halite-structured AlN with a cation-site Zn occupancy of 2.08% and an anion-site O occupancy of 2.08%, zero pressure, one Al47ZnN47O SQS by r2SCAN+rVV10 (remark: not checked against measurements) => unit-cell parameter a 4.040 Å
wurtzite-structure Al0.83Sc0.17N with 16.7% of its cation sites occupied by Lu, zero pressure, one Al32Sc8Lu8N48 SQS by DFT-LDA (remark: not checked against measurements) => unit-cell parameter a 3.269 Å, unit-cell parameter c 4.989 Å
wurtzite AlN with Zn on 37.5% of the cation sites and Mo on 12.5% of the cation sites, stress-free, one quasi-random Al24Zn18Mo6N48 cell by GGA-PBEsol (remark: not checked against measurements; only r2SCAN+rVV10 found the lowest electronic state; an electronic state is unsure) => unit-cell parameter a 3.203 Å, unit-cell parameter c 5.106 Å
wurtzite AlN with Mg on 8.33% of the cation sites and Ti on 8.33% of the cation sites, (0001) film at -3% biaxial strain, one quasi-random Al40Mg4Ti4N48 cell by DFT-LDA (remark: not checked against measurements) => unit-cell parameter a 3.037 Å, unit-cell parameter c 5.052 Å
Rh3Te2 (Cmcm), axes a < c < b by r2SCAN meta-GGA => a-axis lattice constant 3.716 Å, b-axis length 12.539 Å, c-axis length 7.749 Å; vs lab value: a = 3.697, b = 12.446, c = 7.694 Å (diffraction, on the paper's own axes)
wurtzite Al0.75Sc0.25N with Si on 12.5% of the cation sites and compensating vacancies on 4.17% of the cation sites, stress-free, one quasi-random Al28Sc12Si6N48 cell by GGA-PBEsol (remark: not checked against measurements) => unit-cell parameter a 3.229 Å, unit-cell parameter c 4.906 Å
scandium-doped GaN, rocksalt phase, doping level 33.3% of cation sites, zero pressure, one Ga32Sc16N48 SQS by GGA-PBEsol => unit-cell parameter a 4.315 Å
rock salt AlN with Cr on 4.17% of the cation sites, stress-free, one quasi-random Al46Cr2N48 cell by DFT-LDA (remark: not checked against measurements) => unit-cell parameter a 4.015 Å
wurtzite-structure ZnO with 50% of its cation sites occupied by Mg, (0001) film, in-plane biaxial strain +3%, a single quasi-random Zn24Mg24O48 configuration by DFT-LDA (remark: not checked against measurements) => unit-cell parameter a 3.312 Å, unit-cell parameter c 4.854 Å
rock salt AlN with Yb on 25% of the cation sites, stress-free, one quasi-random Al36Yb12N48 cell by DFT-LDA (remark: not checked against measurements) => unit-cell parameter a 4.241 Å
gamma-N3Nb4 (I4/mmm) by r2SCAN meta-GGA => a-axis lattice constant 4.396 Å, c-axis length 8.615 Å; vs lab value: a = 4.386, c = 8.683 Å (γ)
Ca-Zr co-doped wurtzite AlN with 8.33% Ca and 8.33% Zr on the cation sites, (0001) film, in-plane biaxial strain +2%, a single quasi-random Al40Ca4Zr4N48 configuration by r2SCAN+rVV10 (remark: not checked against measurements) => unit-cell parameter a 3.271 Å, unit-cell parameter c 4.962 Å
sphalerite-structure Al0.83Sc0.17N:Lu (2.08 at.% of cations), zero pressure, one Al39Sc8LuN48 SQS by GGA-PBEsol (remark: not checked against measurements) => unit-cell parameter a 4.470 Å
wurtzite AlN with Ca on 12.5% of the cation sites and Ti on 12.5% of the cation sites, stress-free, one quasi-random Al36Ca6Ti6N48 cell by r2SCAN+rVV10 (remark: not checked against measurements) => unit-cell parameter a 3.220 Å, unit-cell parameter c 5.048 Å
layered hexagonal (held flat) AlN with Ca on 25% of the cation sites and Zr on 25% of the cation sites, stress-free, one quasi-random Al24Ca12Zr12N48 cell by DFT-LDA (remark: not checked against measurements) => unit-cell parameter a 3.559 Å, unit-cell parameter c 4.449 Å
Ca-Sn co-doped wurtzite GaN with 12.5% Ca and 12.5% Sn on the cation sites, zero pressure, one Ga36Ca6Sn6N48 SQS by r2SCAN meta-GGA (remark: not checked against measurements) => unit-cell parameter a 3.303 Å, unit-cell parameter c 5.311 Å